Crystal & Space group & Case & Method & Remark & Compression modulus [GPa] & experimental value \\
\hline
zinc-blende gallium monoarsenide & F$\bar{4}$3m, No. 216 & - & PET-OMat-S (machine-learned potential) & - & 59 & bulk modulus 74.66 GPa (298 K, isothermal) \\
Al$_3$P$_3$Zr$_{10}$ & P$\bar{6}$2m, No. 189 & - & SevenNet-0 (machine-learned potential) & - & 101 & - \\
Al4As3P & P-43m & - & PET-OMat-S+D3(BJ) (machine-learned potential) & - & 76 & - \\
Cs2MoNaF6 & Fm-3m & - & MACE-MPA-0 (machine-learned potential) & - & 38 & - \\
HfZrNb2O8 & Cm & - & MACE-MPA-0 (machine-learned potential) & - & 139 & - \\
MgCdCo4O6 & Cm & - & CHGNet 0.3.0 (machine-learned potential) & not the ground state & 88 & - \\
MgMnO$_2$ & P3m1, No. 156 & - & DFT (PBE) & not the ground state & 116 & - \\
hcp metallic silver & P6$_3$/mmc, No. 194 & hexagonal close-packed starting structure & EAM (force field) & - & 103 & Ag (Fm-3m): bulk modulus 105 GPa \\
Ag$_2$Na & Fd$\bar{3}$m, No. 227 & - & MACE-MPA-0 (machine-learned potential) & - & 40 & - \\
CoIr$_2$PtSi$_4$ & Pm, No. 6 & - & SevenNet-l3i5 (machine-learned potential) & - & 169 & - \\
fcc platinum & - & - & DFT (PBEsol) & - & 290 & bulk modulus 282.7 GPa (298 K) \\
O$_8$Ti$_2$VZr & Cm, No. 8 & - & PET-OMat-S+D3(BJ) (machine-learned potential) & - & 161 & - \\
GaTi$_3$ & I4/mmm, No. 139 & - & DFT (PBEsol) & - & 127 & - \\
ordered Ba$_{0.5}$Sr$_{0.5}$Sb$_2$O$_6$ & P2/m, No. 10 & - & MACE-MPA-0 (machine-learned potential) & - & 85 & - \\
CuNaSe & P4/nmm, No. 129 & - & DFT-LDA & - & 52 & - \\
CN$_2$Nb$_3$ & P$\bar{3}$m1, No. 164 & - & MACE-MPA-0 (machine-learned potential) & - & 325 & - \\
ordered Ga$_{0.25}$In$_{0.75}$N & P$\bar{4}$3m, No. 215 & - & PET-OMat-S (machine-learned potential) & - & 128 & - \\
GaSr$_3$ & Fm$\bar{3}$m, No. 225 & - & DFT (PBEsol) & - & 18 & - \\
Co$_2$PdPt & P2$_1$/m, No. 11 & - & EAM (force field) & - & 219 & - \\
beta′-AuZn & - & - & r2SCAN meta-GGA & - & 136 & bulk modulus 131.5 GPa (single crystal, from measured elastic constants) \\
PbSi5Ge6 & Cm & - & MACE-MPA-0 (machine-learned potential) & - & 65 & - \\
rock-salt SnSb & Fm-3m & - & r2SCAN meta-GGA & - & 58 & - \\
AlO$_6$Sr$_2$V & Fm$\bar{3}$m, No. 225 & - & CHGNet 0.3.0 (machine-learned potential) & - & 156 & - \\
AuGaTe$_2$ & R$\bar{3}$m, No. 166 & - & PET-OMAD-S (machine-learned potential) & - & 76 & - \\
Al6PAs5 & P3m1 & - & PET-OMAD-S (machine-learned potential) & - & 70 & - \\
ordered AlSb$_{0.5}$As$_{0.5}$ & P$\bar{4}$m2, No. 115 & - & PET-MAD-S 1.6 (machine-learned potential) & - & 58 & - \\
niobium tin carbide MAX phase & - & - & PET-OMat-S (machine-learned potential) & - & 157 & bulk modulus 180 GPa (211 MAX phase, hexagonal, powder, 300 K, high-pressure synchrotron XRD in DAC) \\
CdZnSnO4 & Pmma & - & SevenNet-0 (machine-learned potential) & - & 132 & - \\
Fe$_2$ReSi$_2$Y & Cmmm, No. 65 & - & PET-OMat-S (machine-learned potential) & - & 150 & - \\
Sn2GeGa & Cm & - & PET-MAD-S 1.6 (machine-learned potential) & - & 55 & - \\
InSbSe$_3$ & R3m, No. 160 & - & rVV10 & - & 38 & - \\
CdCo$_2$Fe & Fm$\bar{3}$m, No. 225 & - & DFT (PBE) & - & 148 & - \\